DFT results

## lead zirconium oxide PbZrO3 in Amm2, no. 38, -1% biaxial strain in the (001) plane
HSE06@PBE results
theoretical band gap: 3.7 eV

## V6PtPd in P4/mmm
PBE results
electronic DOS in a window of about ±0.2 eV centered on the Fermi energy: 1.285 states/eV per atom

## Ti5MoAl10 intermetallic in P4mm, no. 99
PET-OMat-S (machine-learned potential) results
volume per atom: 16 Å^3/atom

## Cd2SnS2Te in Imm2, no. 44
AM05 results
electronic DOS in a window of about ±0.2 eV centered on the Fermi energy: 0.168 states/eV per atom

## FeB-type TiB, -0.8% biaxial strain in the (001) plane
optB88-vdW results
electronic DOS in a window of about ±0.2 eV centered on the Fermi energy: 0.498 states/eV per atom

## yttrium scandium gallium nitride YSc3GaN5 in R3m, no. 160, on the lattice of YSc3InN5
r2SCAN results
directional harmonic mean hole mass ⟨1/m_h*⟩⁻¹: 0.595 m0

## δ′-Ti2N
LDA results
formation energy: -1.6 eV atom⁻¹
measured: Ti2N (P42/mnm): formation enthalpy = -397.4 kJ/mol (handbook value quoted as experimental)

## titanium tin nitride TiSnN2 in R-3m, no. 166, at 7.5 GPa
AM05 results
volume per atom: 12 Å^3/atom